Cd2HgSSe2 (I-4m2) | DFT-r2SCAN | elastic stiffness constant C13 48.22 GPa | elastic stiffness constant C33 63.80 GPa | elastic stiffness constant C44 22.46 GPa | νH 0.371 | aggregate compressional wave velocity VP 3.482 km s⁻¹ | transverse elastic wave velocity in the polycrystal 1.575 km s⁻¹
Ba2SnTiO6 (P4/mmm), started as Pmmm | DFT-PBE | calculated band gap Eg 1.76 eV
MgCdZn2S4 (Pm, no. 6) | PBE+SOC | V/N 22.7 Å3/atom
CaC2-type strontium carbide | rSCAN (remark: without LO-TO splitting) | highest-frequency Γ mode without LO–TO splitting 1916 cm⁻¹; vs lab value: highest zone-centre phonon 1852 cm⁻¹ (Raman)